{"formula": "SnTiCl₆", "sg": "Fm3̄m", "xc": "LDA", "remark": "without LO-TO splitting", "highest zone-center phonon [cm-1]": 354}
{"formula": "Ga4AlInN6", "sg": "Cmmm", "case": "-0.8% uniaxial strain along [001]", "xc": "HSE06", "remark": "without LO-TO splitting", "highest zone-center phonon [cm-1]": 732}
{"formula": "α-niobium dioxide", "sg": "I4₁/a", "xc": "HSE06", "remark": "without LO-TO splitting", "highest zone-center phonon [cm-1]": 835}
{"formula": "SnSe", "case": "sheet, +6% biaxial strain in its plane", "xc": "r2SCAN", "remark": "doubtful: it relaxed to a cell whose proportions differ from the given one's by over 8%; without LO-TO splitting", "highest zone-center phonon [cm-1]": 215}
{"formula": "Mg₂TiO₄ (magnesium orthotitanate)", "sg": "I4̄2d", "experiment": "Mg2TiO4 (alloy, Fd-3m): highest zone-centre phonon = 728 cm⁻¹ (Raman spectroscopy)", "xc": "PBEsol", "remark": "without LO-TO splitting", "highest zone-center phonon [cm-1]": 767}
{"formula": "PbSrPBr", "sg": "R3m", "xc": "N12", "remark": "without LO-TO splitting", "highest zone-center phonon [cm-1]": 259}
{"formula": "CO₂ (carbon dioxide)", "sg": "R3̄c", "case": "under 1 GPa pressure", "experiment": "CO2 (alpha-CO2 (cubic), Pa-3): highest zone-centre phonon = 2344 cm⁻¹ (film, 65 K, infrared transmission spectroscopy)", "xc": "HSE06+D3", "remark": "without LO-TO splitting", "highest zone-center phonon [cm-1]": 2477}
{"formula": "NpPt₂Ge₂", "sg": "I4/mmm", "xc": "MACE-MPA-0 (machine-learned potential)", "remark": "not the ground state; without LO-TO splitting", "highest zone-center phonon [cm-1]": 251}
{"formula": "Mn₂NiAl₂B₂", "sg": "Cmmm", "xc": "SevenNet-0 (machine-learned potential)", "remark": "doubtful: it relaxed to a cell whose proportions differ from the given one's by over 8%; without LO-TO splitting", "highest zone-center phonon [cm-1]": 632}
{"formula": "V3Nb2", "sg": "R-3m", "xc": "SevenNet-l3i5 (machine-learned potential)", "remark": "without LO-TO splitting", "highest zone-center phonon [cm-1]": 212}
{"formula": "RbPbTe₂", "sg": "I4/mcm", "xc": "PET-OMat-S (machine-learned potential)", "remark": "without LO-TO splitting", "highest zone-center phonon [cm-1]": 114}
{"formula": "Mg₂InVO₆", "sg": "R3", "xc": "SevenNet-l3i5 (machine-learned potential)", "remark": "without LO-TO splitting", "highest zone-center phonon [cm-1]": 684}
{"formula": "Ti₂ZrTaW₄Si₄", "sg": "Amm2", "xc": "PET-MAD-S 1.6 (machine-learned potential)", "remark": "without LO-TO splitting", "highest zone-center phonon [cm-1]": 446}
{"formula": "ScInS₂", "sg": "P6₃/mmc", "xc": "PET-OMAD-S (machine-learned potential)", "remark": "without LO-TO splitting", "highest zone-center phonon [cm-1]": 352}
{"formula": "Zn3Al2Se6", "sg": "R3", "xc": "MACE-MPA-0 (machine-learned potential)", "remark": "without LO-TO splitting", "highest zone-center phonon [cm-1]": 341}
{"formula": "Np (neptunium)", "sg": "P4/nmm", "case": "ε_biax = +2% in the (001) plane", "xc": "PBEsol", "remark": "without LO-TO splitting", "highest zone-center phonon [cm-1]": 134}
{"formula": "K2TiPoO6", "sg": "Fm-3m", "xc": "PBEsol", "remark": "without LO-TO splitting", "highest zone-center phonon [cm-1]": 753}
{"formula": "KAlTe2", "sg": "P42/m", "xc": "SevenNet-l3i5+D3(BJ) (machine-learned potential)", "remark": "without LO-TO splitting", "highest zone-center phonon [cm-1]": 316}
{"formula": "ordered Mg₀.₃₇₅Zn₀.₆₂₅S₀.₇₅Se₀.₂₅", "sg": "P3m1", "xc": "PET-MAD-S 1.6 (machine-learned potential)", "remark": "without LO-TO splitting", "highest zone-center phonon [cm-1]": 407}
{"formula": "In7NAs6", "sg": "R3m", "xc": "PET-OMat-S (machine-learned potential)", "remark": "without LO-TO splitting", "highest zone-center phonon [cm-1]": 473}
{"formula": "AlPb₂NbO₆", "sg": "Amm2", "xc": "PBEsol", "remark": "without LO-TO splitting", "highest zone-center phonon [cm-1]": 714}
{"formula": "Sr2MgBN3", "sg": "P4/mmm", "xc": "MACE-MPA-0 (machine-learned potential)", "remark": "without LO-TO splitting", "highest zone-center phonon [cm-1]": 1753}
{"formula": "Pt₃Cu₃Al₂", "sg": "Pmmm", "xc": "PET-OMat-S (machine-learned potential)", "remark": "without LO-TO splitting", "highest zone-center phonon [cm-1]": 317}
{"formula": "CS₂ (carbon disulfide)", "sg": "P4₂/mnm", "case": "under 4.5 GPa pressure", "experiment": "CS2 (Cmce) at ambient pressure: highest zone-centre phonon = 1530 cm⁻¹ (ATR infrared)", "xc": "PET-MAD-S 1.6+D3(BJ) (machine-learned potential)", "remark": "without LO-TO splitting", "highest zone-center phonon [cm-1]": 1538}
{"formula": "Rh5GaAs", "sg": "P4/mmm", "xc": "PET-OMat-S (machine-learned potential)", "remark": "without LO-TO splitting", "highest zone-center phonon [cm-1]": 254}
{"formula": "Zr₂Au₂C", "sg": "R3̄m", "xc": "HSE06", "remark": "without LO-TO splitting", "highest zone-center phonon [cm-1]": 580}
{"formula": "TaMnCoAl", "sg": "F-43m", "xc": "PET-OMat-S+D3(BJ) (machine-learned potential)", "remark": "without LO-TO splitting", "highest zone-center phonon [cm-1]": 345}
{"formula": "La₂TiZnTa₂O₂", "sg": "P4̄m2", "xc": "SevenNet-l3i5 (machine-learned potential)", "remark": "without LO-TO splitting", "highest zone-center phonon [cm-1]": 421}
{"formula": "Ga₂AlAs₃", "sg": "I4̄m2", "case": "ε_biax = +1.2% in the (001) plane", "xc": "r2SCAN", "remark": "without LO-TO splitting", "highest zone-center phonon [cm-1]": 374}
{"formula": "Hg₄MnSe₄Te", "sg": "I4̄", "xc": "PET-OMat-S (machine-learned potential)", "remark": "without LO-TO splitting", "highest zone-center phonon [cm-1]": 198}
{"formula": "HfZr₅S₆", "sg": "P6̄2m", "xc": "SevenNet-0 (machine-learned potential)", "remark": "without LO-TO splitting", "highest zone-center phonon [cm-1]": 341}
{"formula": "ordered Mg₀.₂Cd₀.₄Zn₀.₄O", "sg": "Cm", "xc": "PET-OMat-S (machine-learned potential)", "remark": "without LO-TO splitting", "highest zone-center phonon [cm-1]": 517}